Computed values

| formula | space group | system | functional | remark | result | observed |
|---|---|---|---|---|---|---|
| RhCo | R-3m | - | PBEsol | - | cell length a 2.604 Å; c lattice constant 12.48 Å; crystal density 11.00 g/cm³; mean nearest-neighbor separation 2.567 Å; shortest Co nearest-neighbour distance 2.567 Å; d_max from Co to its first coordination shell 2.604 Å | - |
| ordered Ge0.75Si0.25 | No. 11 | - | r2SCAN | - | cell length a 6.530 Å; unit-cell parameter b 3.950 Å; c lattice constant 6.842 Å; crystal density 4.630 g/cm³; mean nearest-neighbor separation 2.412 Å; β (conventional cell) 90.02 degrees | - |
| RbNaH2O2 | No. 6 | - | PBEsol | - | cell length a 4.214 Å; unit-cell parameter b 4.015 Å; c lattice constant 5.914 Å; crystal density 2.513 g/cm³; mean nearest-neighbor separation 1.485 Å; β (conventional cell) 109.8 degrees | - |
| PdCrO2 | No. 12 | (010) plane strained biaxially by -2.25% | PBE | - | cell length a 4.891 Å; unit-cell parameter b 3.037 Å; c lattice constant 6.178 Å; crystal density 7.128 g/cm³; mean nearest-neighbor separation 1.962 Å; shortest Pd nearest-neighbour distance 1.987 Å | - |
| ordered Zr0.5Ti0.5N | No. 187 | (0001) plane strained biaxially by +1.5% | PBEsol | - | cell length a 3.094 Å; c lattice constant 5.224 Å; crystal density 6.408 g/cm³; mean nearest-neighbor separation 2.195 Å; shortest N nearest-neighbour distance 2.176 Å; d_max from N to its first coordination shell 2.251 Å | - |
| Bi2MnFeO6 | No. 146 | - | PBEsol | - | cell length a 5.492 Å; c lattice constant 13.42 Å; crystal density 8.880 g/cm³; mean nearest-neighbor separation 2.022 Å; shortest O nearest-neighbour distance 1.923 Å; d_max from O to its first coordination shell 2.071 Å | - |
| VSeO4 | No. 14 | spin-restricted | r2SCAN | doubtful | cell length a 3.926 Å | VSeO4 (P21/c): a = 4.017, b = 9.788, c = 8.001 Å (on the paper's own axes) |
| AuAlTeSe | No. 25 | at 4 gigapascals | PBE+D3(BJ) | - | cell length a 4.008 Å; unit-cell parameter b 4.037 Å; c lattice constant 5.373 Å; crystal density 8.222 g/cm³; mean nearest-neighbor separation 2.629 Å; shortest Te nearest-neighbour distance 2.715 Å | - |
| YRe2SiC | No. 63 | +1.5% [001] uniaxial strain | r2SCAN | - | cell length a 3.915 Å; unit-cell parameter b 10.83 Å; c lattice constant 7.365 Å; crystal density 10.66 g/cm³; mean nearest-neighbor separation 2.207 Å; shortest Si nearest-neighbour distance 2.483 Å | - |
| GeBi4Te7 | No. 164 | - | rev-vdW-DF2 | - | cell length a 4.390 Å; c lattice constant 23.98 Å; crystal density 7.476 g/cm³; mean nearest-neighbor separation 3.083 Å; shortest Ge nearest-neighbour distance 3.025 Å; d_max from Ge to its first coordination shell 3.025 Å | a = 4.348 Å (trigonal), density = 7.61 g/cm³ (hexagonal) |
| Si3CGe2 | No. 8 | (010) plane strained biaxially by +1% | PBEsol | - | cell length a 16.02 Å; unit-cell parameter b 3.591 Å; c lattice constant 7.434 Å; crystal density 3.865 g/cm³; mean nearest-neighbor separation 2.119 Å; shortest Ge nearest-neighbour distance 2.275 Å | - |
| Ca3TiCAs2 | No. 187 | - | PBE | - | cell length a 3.767 Å; c lattice constant 13.16 Å; crystal density 3.389 g/cm³; mean nearest-neighbor separation 2.633 Å | - |
| Mn2AlO5 | No. 63 | - | PBE+U | - | cell length a 3.835 Å; unit-cell parameter b 9.646 Å; c lattice constant 9.428 Å | - |
| W3PtS2Se6 | No. 156 | - | PBE+D3(BJ) | - | cell length a 3.263 Å; c lattice constant 25.19 Å; crystal density 9.186 g/cm³; mean nearest-neighbor separation 2.502 Å; shortest Pt nearest-neighbour distance 2.549 Å; d_max from Pt to its first coordination shell 2.559 Å | - |
| MgGeN2 | No. 166 | - | PBEsol | - | cell length a 2.964 Å; c lattice constant 14.92 Å; crystal density 5.482 g/cm³; mean nearest-neighbor separation 2.079 Å; shortest N nearest-neighbour distance 2.040 Å; d_max from N to its first coordination shell 2.197 Å | MgGeN2 (Pna21): density = 4.41 g/cm³ (X-ray density, X-ray powder diffraction) |
| IrCoCu2Al4 | No. 35 | - | PBE | - | cell length a 5.068 Å; unit-cell parameter b 8.035 Å; c lattice constant 5.155 Å; crystal density 7.691 g/cm³; mean nearest-neighbor separation 2.530 Å; shortest Co nearest-neighbour distance 2.528 Å | - |